Experiment gives BaSe3 (P-421m) at ambient pressure a volume of 28.15 Å³/atom (diffraction).
Q: What does PBEsol give for tetragonal barium triselenide (P-421m, #113) (at 1.5 GPa)?
A: The volume per atom is 26 A^3/atom.

Task: estimate the r²SCAN result for tetragonal Sr2In2O5 (I-42m, #121) (on the lattice of Ba2In2O5).
Answer: mean NN distance 2.182 Å and average distance from the Sr site to its 6 nearest neighbors 2.693 Å

Q: What does HSE06 give for hexagonal Sc2PBi (P63/mmc, #194) (at 2 GPa)?
A: The volume per atom is 22 A^3/atom.

Task: estimate the HSE06 result for monoclinic AgP3O6 (P2/m, #10).
Answer: highest Gamma-point phonon wavenumber of the calculated cell 926.2 1/cm

Task: estimate the r²SCAN result for VCo2Al (Fm-3m).
Answer: volume per atom 12 A^3/atom

Task: estimate the PBEsol result for monoclinic Ga2AlInAs3Sb (Cm, #8).
Answer: volume per atom 25 A^3/atom

Task: estimate the HISS result for orthorhombic potassium cyanide (Pnma, #62).
Answer: calculated electronic band gap 7.6 eV

Task: estimate the MEAM (force field) result for tetragonal Co2NiAl (P4/mmm, #123).
Answer: highest Gamma-point phonon wavenumber of the calculated cell 372.4 1/cm

Q: What does LDA give for TaMoAs2 (Imm2) (-1% biaxial strain in the (100) plane)?
A: The mean density of states in a window of roughly ±0.2 eV centred on E_F is 0.356 states/eV per atom, the average Fermi velocity is 4.813 10⁵ m/s, the total energy per atom referenced to zero strain is 3.225 meV atom⁻¹ and the average in-plane stress (tensile positive) is -3.154 GPa.

Task: estimate the PET-OMat-S (machine-learned potential) result for ScZr2HgN (P4/mmm).
Answer: arithmetic mean of the Voigt and Reuss shear moduli 74.99 GPa, Young's modulus (Voigt–Reuss–Hill average) 189.5 GPa, second-order elastic constant C11 258.8 GPa, second-order elastic constant C12 83.29 GPa, second-order elastic constant C13 74.66 GPa and second-order elastic constant C33 222.6 GPa

Task: estimate the r²SCAN result for tetragonal Rh2AgZn3 (P4/mmm, #123).
Answer: unit-cell parameter a 3.063 Å, unit-cell parameter c 8.948 Å, calculated density 10.08 g/cc and mean NN distance 2.588 Å

Task: estimate the HSE06 result for orthorhombic Si7C (Pmm2, #25) (on the lattice of Ge7C) (remark: without LO-TO splitting).
Answer: highest-frequency Γ mode without LO–TO splitting 635 1/cm